Computed values

With WC, we obtain for Lu2AsBi (R-3m) (+2.4% biaxial strain in the (0001) plane, other dimensions held) a N(E) within ~0.2 eV of EF of 0.167 states/eV per atom and a mean Fermi velocity ⟨vF⟩ of 6.635 10⁵ m/s.
Calculations on Ta4V4Al3Sn (P2/m) with r²SCAN+D3(BJ) yield an enthalpy of formation of -0.18 eV/atom.
With PET-OMAD-S (machine-learned potential), we obtain for stannite-type Cu2ZnSiTe4 (uniaxial strain ∥ [110]: -0.75%) a strain energy Es of 0.299 meV/atom and a uniaxial stress σ (positive in tension) of -0.479 GPa.
With LDA+SOC, we obtain for 1T-NbSe2 a N(E) within ~0.2 eV of EF of 0.642 states/eV per atom and a mean Fermi velocity ⟨vF⟩ of 4.275 10⁵ m/s.
Calculations on CsKSn2O3 (C2) with r²SCANh yield a calculated bandgap of 2.23 eV.
With DFT-LDA, we obtain for AlInGa4P4Sb2 (C2) (remark: doubtful: it includes the strain energy of another functional's geometry) an enthalpy of formation of -0.23 eV/atom.
With SOGGA11, we obtain for In2PSb (C2/m) a V/N of 24.7 A^3/atom.
Calculations on V3NbC2N2 (Pmm2) with LAK yield a N(E) within ~0.2 eV of EF of 0.350 states/eV per atom, a spin polarization ratio near the Fermi energy of 2.79 % and a largest local spin magnetic moment μ_spin of 0.707 μ_B.
With HSE06+D3(BJ), we obtain for CuSiO3 (Pmma) ((001) biaxial strain, ε = -0.5%) (remark: not the ground state; without LO-TO splitting) a highest Γ-point phonon frequency of 1119 1/cm.
With HSE06 hybrid DFT, we obtain for ordered Hf0.5Zr0.5O2 (Cmmm) a calculated Eg (direct) of 5.192 eV.
With optPBE-vdW, we obtain for Ti2GaSn (I-4m2) a N(E) within ~0.2 eV of EF of 0.697 states/eV per atom and a mean Fermi velocity ⟨vF⟩ of 3.112 10⁵ m/s.
With DD-RSH-CAM, we obtain for Be3ZnSe4 (P-43m) (P = 2.5 GPa) a calculated Eg (direct) of 3.957 eV.
Calculations on BaCu2Al3 (P6/mmm) with rMGGAC yield a N(E) within ~0.2 eV of EF of 0.339 states/eV per atom.
Calculations on Hf3CN (R3m) with r2SCAN meta-GGA yield a room-temperature resistivity of 64.5 μΩ-cm.
With LAK, we obtain for ordered Cd0.75Zn0.25S0.5Te0.5 (P3m1) a hole effective mass mh* harmonically averaged over directions of 0.349 m_0.
Calculations on WInO4 (P21/c) with r2SCAN meta-GGA (remark: without LO-TO splitting) yield a highest Γ-point phonon frequency of 747 1/cm.
With HSE06 hybrid DFT, we obtain for CsAuMgTe2 (Cmme) ((010) biaxial strain, ε = +1.5%) a lattice parameter along the a axis of 7.100 Å, a unit-cell parameter b of 15.27 Å, a c-axis length of 6.945 Å, a volumetric mass density of 5.375 g/cm³, an average distance from each atom to its closest neighbor of 2.930 Å and a shortest Te nearest-neighbour distance of 2.597 Å.
With PBEsol+D3, we obtain for Mg3ZnS4 (Cmmm) an enthalpy of formation of -1.35 eV/atom.
Calculations on MgLaNi2Ga2 (P-3m1) with DFT (PBEsol) (remark: without LO-TO splitting) yield a highest Γ-point phonon frequency of 306 1/cm.
Calculations on ZnGe2O5 (C2/c) with DD-RSH-CAM yield a calculated Eg (direct) of 5.960 eV.
Calculations on Sc2Co2MnCuGe4 (C222) with DFT (PBEsol) yield an enthalpy of formation of -0.48 eV/atom.
In the lab, MoGe2 (Pnma) shows a volume of 15.65 Å³/atom (diffraction). With PET-MAD-S 1.6 (machine-learned potential), we obtain for C11b MoGe2 a V/N of 15.0 A^3/atom.
Calculations on Ti4NiCu (P4/mmm) with HISS yield a calculated bandgap of 0.00 eV.
With DFT-LDA, we obtain for Hf2S4Br3Cl (P1) a calculated bandgap of 1.47 eV.